Computed values

Within WC, sodium zinc nitride (NaZnN) (F-43m) is found to have an E_form of 0.2 eV per atom. intermetallic LiLa3 (Pm-3m) was studied in PET-OMAD-S (machine-learned potential), where its E_form equals 0.0 eV per atom. Within PBEsol, CdSnSe2 (P-4m2) is found to have an E_form of -0.3 eV per atom. hafnium ruthenium carbide (Hf2RuC) (P63/mmc) was studied in AM05 (remark: doubtful: it includes the strain energy of another functional's geometry), where its E_form equals -0.6 eV per atom. Within PET-OMAD-S (machine-learned potential), Ge4PbSn (I-4m2) is found to have an E_form of 0.1 eV per atom. Within PET-OMAD-S (machine-learned potential), ScYAlN3 (P3m1) is found to have an E_form of -1.6 eV per atom. Hf2CO (P-3m1) was studied in PBEsol, where its E_form equals -1.8 eV per atom. CaTiO3 (R-3) was studied in PBE, where its E_form equals -3.1 eV per atom. When CaTiO3 (Pnma) is measured, the formation enthalpy is -1660.6 kJ/mol (298 K). intermetallic TiAgAl2 (P-6m2) was studied in r2SCAN, where its E_form equals -0.2 eV per atom. Within PBEsol, intermetallic MoAg (P4/nmm) is found to have an E_form of 0.4 eV per atom. CHf2N2Nb (P3m1) was studied in LDA (remark: doubtful: it includes the strain energy of another functional's geometry), where its E_form equals -1.6 eV per atom. Within r2SCAN, titanium tungsten nitride (TiWN) (I41md) is found to have an E_form of -0.8 eV per atom. ZrVB2 (P4/mmm) was studied in PBEsol, where its E_form equals -0.3 eV per atom. mercury cadmium sulfide (HgCd2S3) (P3m1) was studied in PBEsol, where its E_form equals -0.5 eV per atom. HfWC (P3m1) was studied in PBE, where its E_form equals -0.5 eV per atom. Within PBEsol, ordered Sc0.5In0.25Ga0.25N (R-3m) is found to have an E_form of -1.0 eV per atom. Within PBE, ordered Sc0.5In0.5N (P4/mmm) is found to have an E_form of -0.7 eV per atom. intermetallic Mo3Ag (P4/mmm) was studied in r2SCAN+SOC (remark: doubtful: it includes the strain energy of another functional's geometry), where its E_form equals 0.4 eV per atom. intermetallic CoNi3Al4 (Im-3m) was studied in SevenNet-0 (machine-learned potential), where its E_form equals -0.7 eV per atom. Within PBEsol, B2NP (P3m1) is found to have an E_form of -0.3 eV per atom. Within PBE, L12 AuCu3 (Pm-3m) is found to have an E_form of 0.0 eV per atom. Experimentally, it has a formation enthalpy of -29 kJ/mol (320 K). Within PET-OMat-S (machine-learned potential), CHfNTi (P4/mmm) is found to have an E_form of -1.4 eV per atom. Within PET-OMat-S (machine-learned potential), intermetallic Cu2AgSn (P-6m2) is found to have an E_form of 0.2 eV per atom. Within MACE-MPA-0 (machine-learned potential), Ag3IO (Pm-3m) is found to have an E_form of -0.2 eV per atom.